| Compound | Space group | System | measured | Theory | Remark | Result |
|---|---|---|---|---|---|---|
| Ti₂Mo₂SeTe₇ | P3m1 | - | - | rev-vdW-DF2 | - | DOS within ~0.4 eV of E_F 0.465 states/eV per atom |
| ordered Ta₀.₅Nb₀.₅O₂ | P-42₁m | - | - | GGA-PBEsol | - | mean atomic volume 11.7 Å^3/atom |
| ordered Hf₀.₂₅Ti₀.₇₅O₂ | C222 | at 16 gigapascals | - | GFN1-xTB (tight binding) | doubtful | hole conductivity effective mass (directional harmonic mean) 1.803 m₀ |
| MgLu | Pm-3m | constrained to the MgLa lattice | - | WC | - | DOS within ~0.2 eV of E_F 1.129 states/eV per atom; average v_F 4.120 10⁵ m/s |
| CaHg₂Sb₂ | I4/mmm | at 4 gigapascals | - | GGA-PBEsol | - | mean atomic volume 25.5 Å^3/atom |
| Fe₃RhN | Pm-3m | - | - | r2SCAN meta-GGA | doubtful | mean atomic volume 11.3 Å^3/atom |
| ordered Sn₀.₂₅Ge₀.₇₅Se | Pm | +3% biaxial (001) strain at constant perpendicular cell length | - | DFT-LDA | - | electron effective mass m* 0.26 m₀ |
| ZrPtSi | Pnma | (001) biaxial strain, ε = +3% | unstrained ZrPtSi (Pnma): volume = 16.17 Å³/atom (295 K, diffraction) | r²SCAN+D3(BJ) | - | mean atomic volume 16.8 Å^3/atom |
| ordered Ge₀.₅Si₀.₅O₂ | P-42₁m | (001) biaxial strain, ε = +2.4% | - | GGA-PBEsol | - | lattice constant a 4.408 Å; c 5.511 Å; crystal density 5.107 g/cm3; mean nearest-neighbor separation 1.790 Å; shortest Ge–neighbor distance in the first coordination shell 1.872 Å; distance from germanium to the furthest atom in its first coordination sphere 1.949 Å |
| MgZnO2 | R-3m | - | MgZnO2 (alloy, P63mc): band gap = 4.5 eV (film) | HSE06@PBE | - | calculated VBM–CBM gap 4.19 eV |
| FeCoB₂ | Amm2 | - | - | GGA-PBEsol | - | crystal density 7.351 g/cm3; mean nearest-neighbor separation 1.959 Å; lattice constant a 3.001 Å; lattice constant b 2.830 Å; c 7.256 Å; ⟨d⟩ from the Co site to its 7 NNs 2.103 Å |
| ordered WS₀.₂₅Se₁.₇₅ | Pm | under +3.6% shear between [010] and [001] | - | MACE-MPA-0+D3(BJ) (machine-learned potential) | - | strain energy E_s 1.459 meV atom⁻¹; shearing stress 0.592 GPa |
| ordered Nb₀.₂₅Ta₀.₇₅P | Pm | +1.2% strain applied along the [100] axis | - | GGA-PBE | - | lattice constant a 6.117 Å; lattice constant b 3.363 Å; c 6.365 Å; crystal density 9.633 g/cm3; mean nearest-neighbor separation 2.501 Å; shortest Nb–neighbor distance in the first coordination shell 2.500 Å |
| Nb₂V₂CN₃ | Imm2 | +1.5% strain applied along the [001] axis | - | r2SCAN meta-GGA | - | distance from niobium to the furthest atom in its first coordination sphere 2.227 Å; average strain perpendicular to the loading direction -0.334 % |
| ordered Ge₀.₇₅Si₀.₂₅ | Pmn2₁ | +0.75% strain applied along the [001] axis | - | GGA-PBEsol | - | calculated VBM–CBM gap 0.00 eV |
| B2 caesium bromide | - | (110) biaxial strain, ε = -1.2% | unstrained CsBr (Pm-3m): band gap = 7.3 eV | HSE06@PBE | - | calculated VBM–CBM gap 5.78 eV |
| PbHg₂SeTe₂ | Imm2 | - | - | r2SCAN meta-GGA | - | crystal density 7.027 g/cm3; mean nearest-neighbor separation 2.826 Å; lattice constant a 4.617 Å; lattice constant b 4.756 Å; c 20.29 Å; ⟨d⟩ from the Hg site to its 4 NNs 2.819 Å |
| MnCoNi₂ | Pmmm | ε = -3.6% along [100], all other strain components zero | - | GGA-PBEsol | - | DOS within ~0.4 eV of E_F 1.300 states/eV per atom; highest spin moment of any atom 2.646 μ_B; uniaxial tensile stress (negative in compression) -15.52 GPa |
| HfZr₄CN₄ | R-3m | - | - | MACE-MPA-0 (machine-learned potential) | - | K_0 262 GPa |
| tetragonal BiOBr | P4/nmm | +2.4% biaxial strain in the (001) plane, other dimensions held | - | PBE+D3(BJ) | without LO-TO splitting | highest Γ-point phonon frequency 433 cm-1 |
| ordered Cd₀.₅Zn₀.₅S | P-4m2 | +2% strain applied along the [110] axis | - | DFT-LDA | - | mean atomic volume 21.3 Å^3/atom |
| ordered MoS₀.₅Se₁.₅ | - | ultrathin sheet | - | GGA-PBE | - | formation energy per atom -0.74 eV per atom |
| DyCo3Ni4O12 | Im-3 | - | - | PBE+U | - | mean atomic volume 9.7 Å^3/atom |
| SbBPAs | R3m | - | - | MACE-MPA-0 (machine-learned potential) | - | formation energy per atom 0.19 eV per atom |
| MgZn₅O₆ | Cm | (001) biaxial strain, ε = -2.4% | - | GGA-PBE | - | electron effective mass m* 0.19 m₀ |
| ordered PbTe₀.₇₅Se₀.₂₅ | Pm-3m | -2% strain applied along the [110] axis | - | DFT-LDA | - | calculated VBM–CBM gap 0.00 eV |
| Sc₂GaAlO₆ | R3 | - | - | DFT-LDA | - | electron effective mass m* 0.61 m₀ |
| CuAl | P4/mmm | constrained to the TiAl lattice | - | GGA-PBEsol | - | lowest optical-branch frequency at the BZ center (negative for an imaginary mode) 113.8 cm-1 |
| Ga₃Al₃As₅Sb | P3m1 | (10-10) biaxial strain, ε = +3% | - | HSE06 hybrid DFT | doubtful: the step to a band edge, which was taken from another method's bands, may not hold here | calculated VBM–CBM gap 0.00 eV |
| Li | Fm-3m | - | Li (Im-3m): shear modulus = 4.24 GPa; Li (bcc, Im-3m): Young's modulus = 11.5 GPa, Poisson's ratio = 0.36 (298 K) | PET-OMat-S (machine-learned potential) | - | G_H 6.27 GPa; Hill Young's modulus E_H 16.55 GPa; c11 18.46 GPa; c12 13.77 GPa; c44 11.81 GPa; Hill-averaged Poisson ratio 0.320 |
| elemental silicon (Si) | C2/m | - | Si (Fd-3m): hole mass = 0.54 m_e | optB88-vdW | doubtful: the gap is so narrow that the bands may be inverted | hole conductivity effective mass (directional harmonic mean) 0.252 m₀ |
| SnGeInSb₃Te₈ | Pm | - | - | r2SCAN meta-GGA | - | ⟨d⟩ from the In site to its 6 NNs 3.052 Å |